Calculations on Y2PtPdP2 (space group P-6m2) with r²SCAN yield a formation energy from the elements of -1.46 eV atom⁻¹.

Calculations on Ga2AlBAs4 (space group R3m) with GFN1-xTB (tight binding) (remark: without LO-TO splitting) yield an ω_max(Γ) of 587 cm-1.

With GGA-PBEsol, we obtain for Be2Pb2P3Sb (space group C2) a formation energy from the elements of 0.04 eV atom⁻¹.

Calculations on AgAuInBS4 (space group I-4) with PET-MAD-S 1.6 (machine-learned potential) yield a cell volume per atom of 19.9 A^3/atom.

With HSE06+D3(BJ), we obtain for ordered SnSe1.5Te0.5 (space group P3m1) a cell volume per atom of 25.9 A^3/atom.

Experimentally, Ba2ZnO3 (C2/c) has a = 5.833, b = 11.376, c = 12.585 Å (cell quoted from Z. Anorg. Allg. Chem. 612, on the paper's own axes). Calculations on Ba2ZnO3 (space group C2/c) with r²SCAN yield a lattice parameter along the a axis of 5.849 Å, a b-axis length of 11.37 Å, a c lattice constant of 12.58 Å, a ρ of 6.167 g/cm³, a nearest-neighbor distance averaged over all atoms of 2.209 Å and a conventional unit cell angle β of 93.30 deg.

Calculations on V6Mo3ZnW2 (space group Immm) with WC yield a mean density of states in a window of roughly ±0.4 eV centred on EF of 0.816 states/eV per atom.

Calculations on VHfTaC3 (space group P-3m1) with r2SCAN+SOC yield a cell volume per atom of 10.8 A^3/atom.

Calculations on ordered Mg0.75Cd0.25S0.75Se0.25 (space group Cm) with PET-OMAD-S (machine-learned potential) yield a formation energy from the elements of -1.18 eV atom⁻¹.

With revTPSS, we obtain for YRuSi (space group P4/nmm) (in the YFeSi lattice) a calculated band gap of 0.00 eV.

With GGA-PBEsol, we obtain for In4GaAs5 (space group R3m) a lowest optical phonon frequency at Γ (imaginary shown as negative) of 31.43 cm-1, an average κL at room temperature of 14.34 W/mK, a κL (⊥ c, 300 K) of 14.82 W/mK and an average κL at room temperature (isotopically pure) of 14.38 W/mK.

Calculations on Cd2AsI (space group I-42d) (in the Cd2AsBr lattice) with r2SCAN-L yield a calculated lowest direct band-gap energy E_dir of 1.056 eV.

With HISS, we obtain for copper magnesium tin selenide (Cu2MgSnSe4) (space group I-42m) a calculated band gap of 1.37 eV.

With MACE-MPA-0 (machine-learned potential), we obtain for ordered Mg0.75Cd0.25Ge2 (space group R-3m) a cell volume per atom of 21.6 A^3/atom.

With HSE, we obtain for CsAlC2S6 (space group R-3) a cell volume per atom of 24.5 A^3/atom.

Calculations on TaNb6Pd (space group I4/mmm) with PET-MAD-S 1.6 (machine-learned potential) yield an arithmetic mean of the Voigt and Reuss shear moduli of 45.74 GPa, a VRH-averaged elastic modulus E of 124.0 GPa, a c11 of 215.3 GPa, a c12 of 102.6 GPa, a c13 of 114.1 GPa and a c33 of 194.8 GPa.

With GGA-PBEsol, we obtain for Cu2AuIn2 (space group P3m1) (in the Ni2AuIn2 lattice) a ρλ figure of merit for c-axis transport of 14.83 10⁻¹⁶ Ω m².

With GGA-PBEsol, we obtain for ordered Si0.5Ge0.25Sn0.25 (space group P3m1) (-2% (10-10) biaxial strain) a cell volume per atom of 23.2 A^3/atom.

Calculations on LiCu2Sb2 (space group I4/mmm) with r²SCAN yield a cell volume per atom of 20.9 A^3/atom.

Calculations on B2PAs (space group Pmc21) (-1.2% biaxial strain in the (001) plane) with PET-OMat-S (machine-learned potential) (remark: without LO-TO splitting) yield an ω_max(Γ) of 774 cm-1.

Calculations on Mg3Nb2O8 (space group R-3m) with r²SCAN yield a static dielectric constant of 8.4.

In the lab, ZnO (P63mc) shows a thermal conductivity of 54 W/(m K) (300 K, handbook value), a thermal conductivity of 60 W/(m K) (wurtzite, in the basal plane) and a thermal conductivity of 54 W/(m K) (single crystal, along c, 300 K). Calculations on wurtzite zinc monoxide (space group P6_3mc) with r²SCAN yield an average κL at room temperature of 49.59 W/mK, a κL (⊥ c, 300 K) of 47.90 W/mK, a c-axis lattice thermal conductivity at room temperature of 52.97 W/mK and an average κL at room temperature (isotopically pure) of 55.05 W/mK.

With PET-MAD-S 1.6 (machine-learned potential), we obtain for SrAg6F8 (space group R-3) (+1.5% strain applied along the [1-100] axis) a cell volume per atom of 15.6 A^3/atom.

With GGA-PBEsol, we obtain for IrNi3 (space group Pm-3m) an electron-phonon interaction constant lambda of 0.281 and a 300 K electron mean free path of 6.096 nm.

Calculations on BaPtInSn2 (space group Imm2) ((001) biaxial strain, ε∥ = +1.6%, ε⊥ = 0) with GGA-PBEsol yield a mean density of states in a window of roughly ±0.2 eV centred on EF of 0.422 states/eV per atom, an energy relative to the unstrained structure of 5.834 meV per atom and an average in-plane stress (tensile positive) of 2.110 GPa.

With HISS+SOC, we obtain for NaCu2VSe4 (space group P-42m) (on the lattice of AgCu2VSe4) a calculated lowest direct band-gap energy E_dir of 2.405 eV.

With HSE, we obtain for HfSnO4 (space group Cmmm) (-1.5% (001) biaxial strain) a calculated lowest direct band-gap energy E_dir of 4.251 eV.

Calculations on Ba3La4O9 (space group R32) with r²SCAN yield a ρ of 5.833 g/cm³, a nearest-neighbor distance averaged over all atoms of 2.406 Å, a lattice parameter along the a axis of 6.371 Å, a c lattice constant of 27.00 Å and an average nearest-neighbor distance at the 6-coordinate La site of 2.456 Å.

With HISS+SOC, we obtain for BaMg2AgZn (space group I4mm) a calculated band gap of 0.00 eV.

Experiment gives unstrained PdSe2 (layered pentagonal, Pbca) a band gap of 0.49 eV (300 K, photoconductor spectral response). With GGA-PBEsol, we obtain for 1T-palladium diselenide (+1% strain applied along the [0001] axis) a calculated band gap of 0.00 eV.

Calculations on ordered Mg0.75Hg0.25Te (space group P-43m) with r²SCAN (remark: without LO-TO splitting) yield an ω_max(Γ) of 266 cm-1.

Measurements on ZnGeO3 (ilmenite type, high-pressure phase, R-3) find a = 4.957, c = 13.86 Å. Calculations on zinc metagermanate ilmenite (-2.4% (0001) biaxial strain) with r²SCAN yield a lattice parameter along the a axis of 4.847 Å, a c lattice constant of 14.11 Å, a ρ of 6.457 g/cm³, a nearest-neighbor distance averaged over all atoms of 1.874 Å, a shortest Zn nearest-neighbour distance of 1.976 Å and a longest Zn bond length in the first coordination shell of 1.976 Å.